Simulation summary

YSeH(112̄0) surface [P6̄m2, hexagonal], 9.5 Å thin film by HSE06@PBE → calculated smallest valence-to-conduction band gap at the same k-point 2.524 eV
HgTe, (110) film, about 12 Å thick, with Se for the outermost Te by PBEsol → electron affinity (EA) 4.87 eV
indium monobismuthide (InBi), film, in (100) orientation,, ≈12 Å thick, Bi → As substitution at the outermost Bi sites by PBEsol → mean nearest-neighbour distance 2.877 Å, vertical height h between the lowest and highest atoms 9.281 Å, distance from a substituted site to the nearest host atom in the film 2.721 Å
ZrTaC2 [P4/mmm] by PET-MAD-S 1.6 (machine-learned potential) → volume per atom 12.0 A^3/atom
MgZn2O3 [Cmc21], (110) surface, 9.7 Å film by PBEsol → electron affinity (EA) 3.96 eV
ordered HfS₀.₅Se₁.₅ [P3m1, trigonal], at a (0001) biaxial strain of -2% by HSE06 → calculated maximum gap around the Fermi energy 0.593 eV, calculated E_LUMO − E_HOMO 0.593 eV [measured: unstrained HfS0.5Se1.5 (alloy, P-3m1): band gap = 1.35 eV (300 K, optical absorption edge)]
LaBiOSe2 [P4/nmm], (101) surface, 7.9 Å film by HSE06@PBE → calculated smallest valence-to-conduction band gap at the same k-point 0.830 eV
W [Pm-3n], (111) surface, 4.0 Å film by r2SCAN → average DOS within approximately ±0.2 eV of the Fermi level 1.410 states/eV per atom
Bi₂SnGeO₇ [Imma, orthorhombic] by PBE → orientationally averaged effective hole mass (harmonic average) 1.836 m0
GaB₂As₃ [Cmc2₁, orthorhombic] by PBE+D4 (remark: doubtful: it includes the strain energy of another functional's geometry) → E_f -0.03 eV per atom
D019 Fe₃Ga(0001) surface, 8.2 Å thin film by r2SCAN → electron work function 4.82 eV
α-titanium aluminium carbide 312, N-on-C substitution, 1 of 16 replaced by PBE → average DOS within approximately ±0.4 eV of the Fermi level 0.330 states/eV per atom
ordered ZnS₀.₂₅Se₀.₂₅Te₀.₅ [P3m1, trigonal], Cd-on-Zn substitution (next to 1 S and 3 Te), 1 of 16 replaced by PBEsol → calculated maximum gap around the Fermi energy 0.481 eV, calculated E_LUMO − E_HOMO 0.481 eV
Heusler LiNi₂Sn(110) surface, 8.5 Å thin film by PBE → average DOS within approximately ±0.2 eV of the Fermi level 0.564 states/eV per atom
boron nitride (BN) [P6̄m2, hexagonal], atomically thin sheet, 2 layers thick by HSE06 (remark: doubtful) → electron affinity (EA) 0.87 eV [measured: BN (cubic, F-43m): electron affinity = -0.3 eV]
TiMoN [I41md] by MACE-MPA-0 (machine-learned potential) → bulk modulus 235 GPa
HfSnO₄(110) surface [I4₁/amd, tetragonal], 9.6 Å thin film by PBE0@PBE → calculated smallest valence-to-conduction band gap at the same k-point 4.349 eV
SnSSe(110) surface [Imma, orthorhombic], 8.0 Å thin film by PBEsol → surface formation energy 0.33 J m-2
HfVSe4 [C2/m], sheet, 2 layers by PBEsol → electron work function 5.51 eV
Ge3N4 [I-43d], O substituting for N, 1 in 16 by SevenNet-l3i5 (machine-learned potential) → substitutional energy -1.07 eV
Cu2InAlO4 [C2/m], (010) surface, 4.5 Å film by LDA → mean nearest-neighbour distance 1.825 Å, geometric slab thickness excluding atomic radii 3.189 Å, minimum interatomic distance 1.747 Å
B2 nickel monoaluminide(110) surface, 16.4 Å thin film by PBEsol → electron work function 4.84 eV [measured: work function = 4.81 eV (CsCl structure (B2), (110) face, photoemission low-energy cutoff)]
ScAl₅N₆ [R3, rhombohedral], S-on-N substitution (site 4 of 4), 1 of 12 replaced by PBE → substitutional energy 2.45 eV
SnBi(100) surface [I4̄m2, tetragonal], 15.5 Å thin film by PBE → electron work function 4.06 eV
B1 titanium(IV) carbide(001) surface, 12.9 Å thin film by PBE → surface formation energy 1.68 J m-2 [measured: TiC (Fm-3m): mean surface energy = 1.19 J/m² (face)]
ZnSb2O4 [P42/mbc], Pb substituting for Sb, 1 in 8 by PBEsol (remark: doubtful) → net spin magnetic moment per cell 0.424 μB, maximum site-projected spin moment 0.087 μB
Ni₃Cu₃Sb₂ [P4̄m2, tetragonal] by LDA → average DOS within approximately ±0.4 eV of the Fermi level 0.534 states/eV per atom
InGaO₃ [R32, rhombohedral] by PBEsol+D3(BJ) → calculated band gap 1.75 eV [measured: InGaO3 (β-Ga2O3 type, C2/m): band gap = 3.3 eV (approximate)]
Cu3Ti-type Cu₃Sn(100) surface, 4.3 Å thin film by LDA → electron work function 4.74 eV
ordered Hf₀.₅Ti₀.₅O₂ [Pmc2₁, orthorhombic], neutral Ti-site vacancy, 24-atom host supercell by r2SCAN → calculated maximum gap around the Fermi energy 2.075 eV, calculated E_LUMO − E_HOMO 0.636 eV [measured: Hf0.5Ti0.5O2 (orthorhombic, Pbcn): optical gap = 3.42 eV (film, annealed, indirect allowed transition, XPS Hf:Ti 0.38:0.62, optical absorption)]
Rb2CaHfSe4 [C2/m] by PBEsol → wavenumber of the lowest-lying optical phonon at the Brillouin zone centre (negative if imaginary) 52.49 cm^-1
monoclinic GaTe [C2/m] by HSE06@PBE → calculated smallest valence-to-conduction band gap at the same k-point 1.322 eV [measured: band gap = 1.66 eV (monoclinic layered, photoluminescence)]